First-principles data

BaV2O6·H2O (space group P2_12_12_1) was studied in r2SCANh, where its formation energy from the elements equals -2.41 eV atom⁻¹.

Within revTPSS, CoSn-type PbRh is found to have a formation energy from the elements of -0.04 eV atom⁻¹. In experiments on it, the formation enthalpy is -33 kJ/mol (high-temperature direct synthesis calorimetry).

chalcopyrite cadmium germanium diphosphide (space group I-42d) was studied in OFR2, where its formation energy from the elements equals -0.14 eV atom⁻¹. In experiments on it, the formation enthalpy is -97.2 kJ/mol, or -0.252 eV/atom.

CsCl-type CsBr (space group Pm-3m) was studied in r2SCAN0, where its formation energy from the elements equals -2.09 eV atom⁻¹. Measurements on CsBr (Pm-3m) find a formation enthalpy of -2.11 eV/atom (single crystal, 298 K).

LaNi (space group Cmcm) was studied in LAK, where its formation energy from the elements equals -0.14 eV atom⁻¹. As measured, LaNi (Cmcm) has a formation enthalpy of -49.6 kJ/mol, or -0.257 eV/atom (CrB type).

Within HSE06, corrected for spin-orbit coupling, AsRb3S11Ta2 (space group Cc) is found to have a formation energy from the elements of -0.94 eV atom⁻¹.

Within rev-vdW-DF2, B11Li6O22Rb5 (space group C2) is found to have a formation energy from the elements of -2.45 eV atom⁻¹.

Within HSE06, corrected for spin-orbit coupling, manganese distannide (MnSn2) (space group I4/mcm) is found to have a formation energy from the elements of 0.03 eV atom⁻¹. Experimentally, it has a formation enthalpy of -27.4 kJ/mol (tetragonal, 298 K).

L12 AuCu3 was studied in LDA, where its formation energy from the elements equals -0.04 eV atom⁻¹. When AuCu3 (Pm-3m) is measured, the formation enthalpy is -29 kJ/mol (320 K).

rock-salt manganese monoxide was studied in PBE+U, where its formation energy from the elements equals -1.99 eV atom⁻¹. In the lab, it shows a formation enthalpy of -385 kJ/mol (cubic, 298 K).

scheelite-type strontium molybdate(VI) was studied in rev-vdW-DF2, where its formation energy from the elements equals -2.72 eV atom⁻¹. When SrMoO4 (I41/a) is measured, the formation enthalpy is -1544 kJ/mol.

Within r2SCAN+D3, Li2Se4SnZn (space group Pc) is found to have a formation energy from the elements of -0.95 eV atom⁻¹.

C15 LaRu2 (space group Fd-3m) was studied in rev-vdW-DF2, where its formation energy from the elements equals -0.11 eV atom⁻¹.

Within HSEsol, skutterudite LaOs4Sb12 is found to have a formation energy from the elements of -0.33 eV atom⁻¹.

Within RPBE, Heusler Ni2NbGa (space group Fm-3m) is found to have a formation energy from the elements of -0.33 eV atom⁻¹.

Within PBE, K2EuGeSe5 (space group P21/c) (remark: it relaxed far from the starting structure) is found to have a formation energy from the elements of -1.04 eV atom⁻¹.

Within B3LYP, Eu2Ge2OS6Zn (space group P-42_1m) is found to have a formation energy from the elements of -1.41 eV atom⁻¹.

Ag2Cs2S4Ti (space group P4_2/mcm) was studied in r2SCAN, where its formation energy from the elements equals -1.19 eV atom⁻¹.

CInZr2 MAX phase was studied in LAK, where its formation energy from the elements equals -0.76 eV atom⁻¹.

monteponite (cadmium(II) oxide) was studied in RPBE, where its formation energy from the elements equals -0.89 eV atom⁻¹. Measurements on it find a formation enthalpy of -258.2 kJ/mol (fcc, 298 K).

Within r2SCAN0, Zr2Ag (space group I4/mmm) is found to have a formation energy from the elements of -0.10 eV atom⁻¹.

B3Ba6BiS12 (space group P2_1/c) was studied in SCAN, where its formation energy from the elements equals -1.64 eV atom⁻¹.

NaCl-type cerium mononitride was studied in r2SCAN, where its formation energy from the elements equals -1.71 eV atom⁻¹. In experiments on it, the formation enthalpy is -1.715 eV/atom (298 K).

laurite (ruthenium disulphide) was studied in vdW-DF2, where its formation energy from the elements equals -0.53 eV atom⁻¹. As measured, RuS2 (Pa-3) has a formation enthalpy of -47 kcal/mol, or -0.679 eV/atom (298 K).

Within B3LYP, chromium trifluoride (CrF3) (space group R-3c) is found to have a formation energy from the elements of -3.18 eV atom⁻¹. Experiment gives CrF3 (R-3c) a formation enthalpy of -277 kcal/mol, or -3 eV/atom (298 K).

C40 vanadium disilicide was studied in PBE+D3, where its formation energy from the elements equals -0.61 eV atom⁻¹. Experimentally, it has a formation enthalpy of -122.2 kJ/mol (hexagonal, 298 K).

Ag2Gd (space group I4/mmm) was studied in r2SCAN+D3, where its formation energy from the elements equals -0.25 eV atom⁻¹.

α-ferrous orthosilicate was studied in LAK, where its formation energy from the elements equals -2.09 eV atom⁻¹. When Fe2SiO4 (Pnma) is measured, the formation enthalpy is -1479.4 kJ/mol (298.15 K).

La4Ni3O10 (space group Cmce) was studied in rev-vdW-DF2, where its formation energy from the elements equals -2.55 eV atom⁻¹.

Ce3Pd3Bi4 (space group I-43d) was studied in LAK, where its formation energy from the elements equals -0.66 eV atom⁻¹.

D024 Pd3Ti was studied in r2SCAN+D4, where its formation energy from the elements equals -0.66 eV atom⁻¹. In the lab, it shows a formation enthalpy of -260 kJ/mol, or -0.674 eV per atom.

dinickel boride (Ni2B) (space group I4/mcm) was studied in r2SCAN+D3, where its formation energy from the elements equals -0.30 eV atom⁻¹. Measurements on Ni2B (I4/mcm) find a formation enthalpy of -63.8 kJ/mol (tetragonal, 298 K).